DFT results

formula  space group  theory  result  observed
Ti₂NbB₄  Imm2, orthorhombic  r²SCAN  net magnetic moment 0.00 μB per atom  -
Mg₃ScN₃  P6₃/mmc, hexagonal  r²SCAN  volume 12.1 Å³ per atom  -
Ti₃GeO₈  C222, orthorhombic  the study of doping limits (r²SCAN, against HSE06's band edges)  n-type doping limit below the conduction-band bottom -0.09 eV; p-type doping limit above the valence-band top 1.77 eV  -
NbTe₂  Cmcm, orthorhombic  optB86b-vdW  volume 26.0 Å³ per atom  NbTe2 (C2/m): volume 26.20 Å³/atom (diffraction)